compound	space group	system	functional	calculated band gap Eg [eV]	observed
monoclinic SrMgAs2O7	P21/c	-	HSE06	5.72	-
Pb2ZrTiO6	P4mm	-	r2SCAN+U	2.90	-
monoclinic Na2GeSe3	P21/c	start: r²SCAN	GW (G0W0@r2SCAN)	3.32	band gap = 2.6 eV (absorption edge in optical transmission)
rhombohedral Zr7TiV16O56	R-3	-	PBE0	4.73	-
Ba4CaTi5O15	Cm	-	r2SCAN	2.67	-
VTcOF5·4H2O	P21	-	r2SCAN+U+rVV10	0.96	-
AgIn3As2Te2	P-4m2	-	HSE06	0.38	-
tetragonal LiSr2Ga7	P-4m2	-	r2SCAN	0.00	-
orthorhombic Ba2Ca3Mg2	Cmmm	-	PBEsol	0.00	-
columbite-type CdV2O6	-	-	HSE06	3.69	-
monoclinic NbSe2	C2/m	-	r2SCAN+rVV10	0.00	NbSe2 (2H, P63/mmc): band gap = 0 eV (a metal, no gap)
Ag16Hg7FeSn8Se32	Cm	-	HSE06	0.50	-